(100) LiZrSiAs surface (P4/nmm, No. 129), t_film = 7.3 Å; LDA (remark: doubtful: it includes the strain energy of another functional's geometry); surface formation energy 1.91 J/m^2
rock-salt VC (Fm-3m), S substituting for C, 1 in 16; PBEsol; density of states within about 0.4 eV of the Fermi energy 0.487 states/eV per atom
(110) AlRu2Nb surface (Fm-3m, No. 225), t_film = 8.6 Å; r²SCAN; WF 4.47 eV
TiWSi4 (F222), (110) surface, 8.0 Å film; optB86b-vdW (remark: doubtful: it includes the strain energy of another functional's geometry); surface formation energy 2.63 J/m^2
(11-20) NiCo surface (R-3m, No. 166), t_film = 3.7 Å; PBEsol; calculated bandgap energy 0.00 eV
Y2ScInN4 (I-4m2), Si substituting for In, 1 in 4; PBEsol; lattice parameter a 4.723 Å; c lattice constant 9.363 Å; average of the 6 shortest interatomic distances from the doping site 2.207 Å; relative change in volume per atom -0.881 %
(100) ordered Ga0.5Al0.5As surface (Pmn21, No. 31), t_film = 8.1 Å; PW91; calculated bandgap energy 1.55 eV
CaK2C2O6 (R-3m, No. 166), Ba_K defect, 1 in every 8 substituted; r²SCAN; calculated largest Eg near the Fermi energy 4.819 eV; calculated E_LUMO − E_HOMO 0.000 eV
Nb3TaC3 (R3m, No. 160), V_Ta× defect, +1.5% biaxial epitaxial strain on (0001) (ordered-phase indexing), 28-atom simulation cell, elemental phases as reference; PBE; formation energy 4.26 eV
(10-10) FeSb surface (P63/mmc, No. 194), t_film = 6.8 Å; PBEsol; WF 4.64 eV
(010) AuCa3 surface (Pnma, No. 62), t_film = 9.7 Å; SevenNet-l3i5 (machine-learned potential); surface formation energy 0.26 J/m^2
(010) SnS surface (Pnma, No. 62), t_film = 4.0 Å; PET-MAD-S 1.6 (machine-learned potential); surface formation energy 0.30 J/m^2
(11-20) ordered Ga0.25Al0.75As surface (R3m, No. 160), t_film = 6.0 Å; LDA; mean nearest-neighbour (NN) spacing 2.425 Å; slab thickness d between the centres of the outermost atoms 4.443 Å; shortest interatomic contact 2.407 Å
Al2Hf4CN (P-3m1, No. 164); vdW-DF-C09; density of states within about 0.2 eV of the Fermi energy 0.348 states/eV per atom
(010) ordered GeS0.5Te0.5 surface (Cm, No. 8), t_film = 4.0 Å; PET-OMAD-S (machine-learned potential); surface formation energy 0.25 J/m^2
ordered AlAs0.25Sb0.75 (I-42m, No. 121), Sb_Al× defect, 32-atom host supercell, chemical potentials taken from the elemental phases; LAK (remark: doubtful: it includes the strain energy of another functional's geometry); formation energy 2.33 eV
(001) W2Ta surface (Fmmm, No. 69), t_film = 20.2 Å; LDA; density of states within about 0.2 eV of the Fermi energy 0.550 states/eV per atom
Cu5PtCo (Cm, No. 8); PBEsol; enthalpy of formation 0.03 eV atom⁻¹
InTe (P63/mmc, No. 194); PBE+D3(BJ); V/N 35.4 Å^3/atom [measured: InTe (Fm-3m): volume = 29.22 Å³/atom (diffraction)]
CdHg4SeTe4 (R3m, No. 160); r²SCAN+rVV10; calculated bandgap energy 0.00 eV
ZrS2 (P-3m1); HSE06@PBE; calculated smallest valence-to-conduction band gap at the same k-point 2.569 eV
(11-20) ordered In0.5Al0.5P surface (P3m1, No. 156), t_film = 14.0 Å; LDA (remark: doubtful: it includes the strain energy of another functional's geometry); surface formation energy 0.80 J/m^2
WNbSe4 (Pmma, No. 51), Sb_Se defect (next to 1 Nb and 2 W), 1 in every 16 substituted; PBE+D3(BJ); density of states within about 0.4 eV of the Fermi energy 0.502 states/eV per atom
(100) rutile VO2 surface (P42/mnm, No. 136), t_film = 11.5 Å; vdW-DF-cx; WF 5.77 eV [measured: VO2 (P21/c): work function = 4.81 eV]
A-La2O3; HSE06@PBE; calculated largest Eg near the Fermi energy 5.638 eV; calculated E_LUMO − E_HOMO 5.638 eV [measured: band gap = 5.8 eV (hexagonal)]
Si5C3Ge2 (Cm), neutral Ge-on-Si antisite (site 1 of 5), 30-atom cell, from the pure elements; PBEsol (remark: doubtful: it includes the strain energy of another functional's geometry); formation energy 0.56 eV
(111) diamond cubic Si surface, 12.6 Å thick hydrogen-passivated film; PW91; IP 4.85 eV
(001) FeSi-type AlPt surface, t_film = 9.7 Å; PBEsol; mean nearest-neighbour (NN) spacing 2.537 Å; slab thickness d between the centres of the outermost atoms 8.007 Å; shortest interatomic contact 2.494 Å
MoNbC2 (P-3m1, No. 164), Nb_Mo× defect, 36-atom supercell; rev-vdW-DF2; density of states within about 0.4 eV of the Fermi energy 0.591 states/eV per atom
(001) WGeSi surface (Cmcm, No. 63), t_film = 11.6 Å; r²SCAN; calculated bandgap energy 0.00 eV
MoSiAs (P4/nmm, No. 129), Sb_Si defect, 1 in every 8 substituted; MS2 (remark: doubtful: it includes the strain energy of another functional's geometry); ΔE_sub 1.99 eV
RuNi2Al3 (P2/m); SCAN; density of states within about 0.4 eV of the Fermi energy 0.385 states/eV per atom